Ga2BP3 (space group Imm2) was studied in DFT (PBEsol) (remark: without LO-TO splitting), where its highest phonon wavenumber at q = 0 (without LO–TO splitting) equals 697 cm^-1. Within HISS, Ni2B (space group I4/mcm) (+2.4% strain along [001], no Poisson relaxation) (remark: without LO-TO splitting) is found to have a highest phonon wavenumber at q = 0 (without LO–TO splitting) of 443 cm^-1. Within DFT (PBEsol), Ga3PAsN (space group Imm2) (remark: without LO-TO splitting) is found to have a highest phonon wavenumber at q = 0 (without LO–TO splitting) of 457 cm^-1. Al2RuTi (space group F-43m) was studied in hybrid DFT (HSE06) (remark: without LO-TO splitting), where its highest phonon wavenumber at q = 0 (without LO–TO splitting) equals 388 cm^-1. BiO2 (space group C2/c) (-1.6% uniaxial strain along [100]) was studied in DFT (PBEsol) (remark: without LO-TO splitting), where its highest phonon wavenumber at q = 0 (without LO–TO splitting) equals 646 cm^-1. Within DFT (r2SCAN), MgSiO3 (space group R32) (remark: without LO-TO splitting) is found to have a highest phonon wavenumber at q = 0 (without LO–TO splitting) of 843 cm^-1. As measured, MgSiO3 (R-3) has a highest zone-centre phonon of 802 cm⁻¹ (powder, 293 K, Raman spectroscopy). FeNaSe2 (space group I-4m2) was studied in MACE-MPA-0 (machine-learned potential) (remark: not the ground state; without LO-TO splitting), where its highest phonon wavenumber at q = 0 (without LO–TO splitting) equals 206 cm^-1. Within DFT (PBEsol), Sn2Pd3Ca2 (space group R3m) (remark: without LO-TO splitting) is found to have a highest phonon wavenumber at q = 0 (without LO–TO splitting) of 241 cm^-1. MoN (space group P6_3/mmc) (ε_[0001] = +1%, uniaxial) was studied in DFT (r2SCAN) (remark: without LO-TO splitting), where its highest phonon wavenumber at q = 0 (without LO–TO splitting) equals 591 cm^-1. TaAlCa2O6 (space group R-3) was studied in DFT (PBEsol) (remark: without LO-TO splitting), where its highest phonon wavenumber at q = 0 (without LO–TO splitting) equals 850 cm^-1. Within DFT (PBEsol), AlAgSe2O8 (space group C2/m) (remark: without LO-TO splitting) is found to have a highest phonon wavenumber at q = 0 (without LO–TO splitting) of 927 cm^-1. Zn4HgSTe4 (space group R3m) (ε_[1-100] = +0.5%, uniaxial) was studied in Stillinger-Weber (force field) (remark: without LO-TO splitting), where its highest phonon wavenumber at q = 0 (without LO–TO splitting) equals 393 cm^-1. Within PET-OMat-S (machine-learned potential), B7NAs6 (space group I-4m2) (remark: without LO-TO splitting) is found to have a highest phonon wavenumber at q = 0 (without LO–TO splitting) of 785 cm^-1. Within DFT (r2SCAN), NiCuBa2Ge6 (space group Amm2) (pressure: 8 GPa) (remark: without LO-TO splitting) is found to have a highest phonon wavenumber at q = 0 (without LO–TO splitting) of 243 cm^-1. wurtzite InSb (+1.5% strain along [0001], no Poisson relaxation) was studied in DFT (LDA) (remark: without LO-TO splitting), where its highest phonon wavenumber at q = 0 (without LO–TO splitting) equals 180 cm^-1. In the lab, unstrained InSb (F-43m) shows a highest zone-centre phonon of 184.8 cm⁻¹. Within DFT (PBEsol), FeCo4Mn (space group P6/mmm) (-2.4% uniaxial strain along [0001]) (remark: doubtful; without LO-TO splitting) is found to have a highest phonon wavenumber at q = 0 (without LO–TO splitting) of 323 cm^-1. GaTi3 (space group P6_3/mmc) (at the lattice parameters of Ti3Sn) was studied in DFT (r2SCAN) (remark: without LO-TO splitting), where its highest phonon wavenumber at q = 0 (without LO–TO splitting) equals 253 cm^-1. Within hybrid DFT (HSE06), AgF (space group P63/mmc) (-2.4% biaxial strain in the (0001) plane) (remark: doubtful: it relaxed to a cell whose proportions differ from the given one's by over 8%; without LO-TO splitting) is found to have a highest phonon wavenumber at q = 0 (without LO–TO splitting) of 332 cm^-1. Within DFT (PBEsol), W5Ti2 (space group R-3m) (remark: without LO-TO splitting) is found to have a highest phonon wavenumber at q = 0 (without LO–TO splitting) of 282 cm^-1. Al2GaBSb4 (space group Pm) was studied in PET-OMAD-S (machine-learned potential) (remark: without LO-TO splitting), where its highest phonon wavenumber at q = 0 (without LO–TO splitting) equals 511 cm^-1. Within DFT (PBEsol), AgBaSbSe3 (space group P2_1/m) (remark: without LO-TO splitting) is found to have a highest phonon wavenumber at q = 0 (without LO–TO splitting) of 168 cm^-1. Within hybrid DFT (HSE06), Sn4Ni3 (space group C2/m) (pressure: 20 GPa) (remark: without LO-TO splitting) is found to have a highest phonon wavenumber at q = 0 (without LO–TO splitting) of 310 cm^-1. Within hybrid DFT (HSE06), ordered SrS0.25Se0.75 (space group P4/mmm) (remark: without LO-TO splitting) is found to have a highest phonon wavenumber at q = 0 (without LO–TO splitting) of 224 cm^-1. Within DFT (r2SCAN), Rh7Ti (space group Fm-3m) (+2% (001) biaxial strain) (remark: without LO-TO splitting) is found to have a highest phonon wavenumber at q = 0 (without LO–TO splitting) of 248 cm^-1.